Lattice thermal conductivity at 300 K: calculated and measured

### scheelite-type SrMoO4 (I41/a)
| source | value | notes |
|---|---|---|
| Boltzmann equation in PET-MAD, on a structure that the potential relaxed and DFT didn't, by the Boltzmann equation in a learned potential | 3.77 W/(m K) | calculated |
| r²SCAN | 3.62 W/(m K) | calculated |
| GGA-PBEsol | 3.046 W/(m K) | calculated |
| measured | 4.2 W/(m K) | thermal conductivity, in the basal plane, 300 K |

### MgO (Fm-3m)
| source | value | notes |
|---|---|---|
| r²SCAN | 58.81 W/(m K) | calculated |
| Boltzmann equation in r2SCAN+rVV10 | 62.66 W/(m K) | calculated |
| GGA-PBEsol | 54.87 W/(m K) | calculated |
| measured | 36 W/(m K) | thermal conductivity, approximate value |
| measured | 42 W/(m K) | thermal conductivity, ceramic, 293 K, commercial material |
| measured | 38 W/(m K) | thermal conductivity, polycrystal, 311 K, spectroscopically pure |
| measured | 37.7 W/(m K) | thermal conductivity, 298 K |

### CaF2 (Fm-3m)
| source | value | notes |
|---|---|---|
| Boltzmann equation in PET-MAD, on a structure that the potential relaxed and DFT didn't, by the Boltzmann equation in a learned potential | 8.97 W/(m K) | calculated |
| measured | 10 W/(m K) | thermal conductivity, 300 K |
| measured | 9.71 W/(m K) | thermal conductivity, 298 K |
| measured | 9.7 W/(m K) | thermal conductivity, 295 K, two-strip method |
| measured | 9.5 W/(m K) | thermal conductivity, fluorite, 298 K, natural |

### stibnite Sb2S3 (Pnma)
| source | value | notes |
|---|---|---|
| Boltzmann equation in r2SCAN+rVV10 | 1.35 W/(m K) | calculated |
| r2SCAN+rVV10 | 1.4 W/(m K) | calculated |
| measured | 1.3 W/(m K) | thermal conductivity, 300 K |

### α-quartz SiO2
| source | value | notes |
|---|---|---|
| PET-OMat-S (machine-learned potential) | 5.569 W/(m K) | calculated |
| PET-OMat-S+D3(BJ) (machine-learned potential) | 8.137 W/(m K) | calculated |
| GGA-PBEsol | 5.14 W/(m K) | calculated |
| measured | 9 W/(m K) | thermal conductivity, quartz |
| measured | 7.69 W/(m K) | thermal conductivity, quartz, average over directions |
| measured | 7.8 W/(m K) | thermal conductivity, quartz, polycrystalline average |

### AgGaSe2 (I-42d)
| source | value | notes |
|---|---|---|
| Boltzmann equation in PET-MAD, on a structure that the potential relaxed and DFT didn't, by the Boltzmann equation in a learned potential | 0.91 W/(m K) | calculated |
| measured | 0.011 W/(cm K), or 1.1 W/(m K) | thermal conductivity, chalcopyrite, single crystal |
| measured | 1 W/(m K) | thermal conductivity, chalcopyrite |

### Cr2O3 (R-3c)
| source | value | notes |
|---|---|---|
| r2SCAN+U | 56 W/(m K) | calculated |
| measured | 16 W/(m K) | thermal conductivity, 300 K |
| measured | 33 W/(m K) | thermal conductivity, 296 K, bulk |
| measured | 7.5 W/(m K) | thermal conductivity, ceramic |
| measured | 0.04 W/(cm K), or 4 W/(m K) | thermal conductivity, solid near melting point |

### BaY2F8 (C2/m)
| source | value | notes |
|---|---|---|
| Boltzmann equation in r2SCAN | 2.85 W/(m K) | calculated |
| Boltzmann equation in the hybrid HSE06, by the Boltzmann equation in HSE06 | 2.33 W/(m K) | calculated |
| r²SCAN | 2.8 W/(m K) | calculated |
| measured | 3.5 W/(m K) | thermal conductivity, monoclinic, 300 K |

### tetragonal PbTiO3 (P4mm)
| source | value | notes |
|---|---|---|
| Boltzmann equation in PBEsol | 4.75 W/(m K) | calculated |
| Boltzmann equation in r2SCAN | 5.7 W/(m K) | calculated |
| GGA-PBEsol | 4.719 W/(m K) | calculated |
| measured | 2 W/(m K) | thermal conductivity, single crystal |
| measured | 5.03 W/(m K) | thermal conductivity, 300 K |

### CdGeP2 (I-42d)
| source | value | notes |
|---|---|---|
| Boltzmann equation in PET-MAD, on a structure that the potential relaxed and DFT didn't, by the Boltzmann equation in a learned potential | 13.02 W/(m K) | calculated |
| measured | 11 W/(m K) | thermal conductivity, 298 K |

### famatinite-type Cu3SbSe4
| source | value | notes |
|---|---|---|
| PET-OMAD-S (machine-learned potential) | 3.708 W/(m K) | calculated |
| GGA-PBEsol | 4.934 W/(m K) | calculated |
| r²SCAN | 4.7 W/(m K) | calculated |
| measured | 3 W/(m K) | thermal conductivity |
| measured | 3.11 W/(m K) | thermal conductivity, polycrystal, 300 K, laser flash |
| measured | 2.91 W/(m K) | thermal conductivity, polycrystal, 300 K |

### AlO2H (Pmn21)
| source | value | notes |
|---|---|---|
| Boltzmann equation in PET-MAD, on a structure that the potential relaxed and DFT didn't, by the Boltzmann equation in a learned potential | 25.88 W/(m K) | calculated |
| measured | 10.9 W/(m K) | thermal conductivity, polycrystal, 295 K, time-domain thermoreflectance |

### ZnSnP2 (I-42d)
| source | value | notes |
|---|---|---|
| Boltzmann equation in PET-MAD, on a structure that the potential relaxed and DFT didn't, by the Boltzmann equation in a learned potential | 35.23 W/(m K) | calculated |
| measured | 4.2 W/(m K) | thermal conductivity, polycrystal, 300 K, flash thermal diffusivity |

### SrHfO3 (Pnma)
| source | value | notes |
|---|---|---|
| Boltzmann equation in the hybrid HSE06, by the Boltzmann equation in HSE06 | 4.42 W/(m K) | calculated |
| Boltzmann equation in the hybrid HSE06 | 4.42 W/(m K) | calculated |
| r²SCAN | 4.5 W/(m K) | calculated |
| measured | 5.2 W/(m K) | thermal conductivity, orthorhombic perovskite, polycrystal, 298 K, corrected to full density |
| measured | 4.54 W/(m K) | thermal conductivity, orthorhombic perovskite, ceramic, 298 K, 91% dense, laser flash |
| measured | 5.125 W/(m K) | thermal conductivity, polycrystal, 300 K |

### La2Zr2O7 (Fd-3m)
| source | value | notes |
|---|---|---|
| r²SCAN | 2.3 W/(m K) | calculated |
| Boltzmann equation in the hybrid HSE06 | 2.1 W/(m K) | calculated |
| Slack's formula on r2SCAN's elastic constants | 9.2 W/(m K) | calculated |
| measured | 1.56 W/(m K) | thermal conductivity, pyrochlore |
| measured | 1.55 W/(m K) | thermal conductivity, pyrochlore, approximate, at elevated temperature up to about 800 C |
| measured | 2.14 W/(m K) | thermal conductivity, polycrystal, 95.5% dense, 295 K, laser flash |

### 2H-WSe2
| source | value | notes |
|---|---|---|
| Boltzmann equation in r2SCAN+rVV10 | 39.24 W/(m K) | calculated |
| PET-OMat-S+D3(BJ) (machine-learned potential) | 34.48 W/(m K) | calculated |
| r2SCAN+rVV10 | 39.77 W/(m K) | calculated |
| measured | 40 W/(m K) | thermal conductivity, in the basal plane, 295 K, time-domain thermoreflectance |